Task: estimate the GGA-PBEsol result for As_{S} (site 2 of 3) in wurtzite-stannite copper cadmium germanium sulfide (substitution level 1/16).
Answer: energy of substitution 1.50 eV

Task: estimate the GGA-PBEsol result for La_{Ba} in tetragonal BaAg2Sn2 [I4/mmm] (substitution level 1/5).
Answer: energy of substitution -0.01 eV

Q: What does HSE give for orthorhombic Mg2Cd3STe4 [Imm2]?
A: The calculated band gap E_g is 1.79 eV.

Task: estimate the r²SCAN result for cubic Fe3Ga [Pm-3n].
Answer: density of states within about 0.4 eV of the Fermi energy 0.572 states/eV per atom, spin polarization P close to the Fermi level -33.26 % and maximum local spin moment 2.737 μ_B
Measurements on Fe3Ga (Fm-3m) find an ordered moment of 2.5 μB (for Fe).

Q: What does GGA-PBEsol give for monoclinic Ca2PtSi [P21/m]?
A: The density of states within about 0.4 eV of the Fermi energy is 0.548 states/eV per atom.

Q: What does mBEEF give for monoclinic Mg4La6BC [C2/m] (remark: doubtful: it includes the strain energy of another functional's geometry)?
A: The formation energy referenced to the Cmmm phases of Mg2La3C and Mg2La3B is -0.621 meV/atom.

Task: estimate the r²SCAN result for CsK3Au4 [Im-3m].
Answer: E_form -0.30 eV per atom

Q: What does r²SCAN give for orthorhombic AuCu6Ga [Amm2]?
A: The density of states within about 0.4 eV of the Fermi energy is 0.269 states/eV per atom.

Task: estimate the r²SCAN result for Cd substituting for Mg (12-fold site) in Mg6ZnIn2 [P-62m] (1 in 18).
Answer: cell parameter a 8.097 Å, cell length c 3.395 Å, average bond length at the dopant site (12 nearest neighbors) 3.137 Å and lattice volume change on a per-atom basis -0.155 %

Q: What does mBEEF give for Sn_{Ga} (site 2 of 2) in monoclinic Sc3In3Ga2N8 [P2/m] (substitution level 1/4)?
A: The energy of substitution is 1.56 eV.

Task: estimate the HSE result for the tetragonal lithia (001) surface [P42/mnm] (film thickness 10.7 Å).
Answer: ionization potential 5.82 eV

Q: What does HSE give for orthorhombic SrMgZn2F8 [Cmmm]?
A: The calculated max. energy gap near E_F is 7.208 eV and the calculated highest occupied to lowest unoccupied eigenvalue gap is 7.208 eV.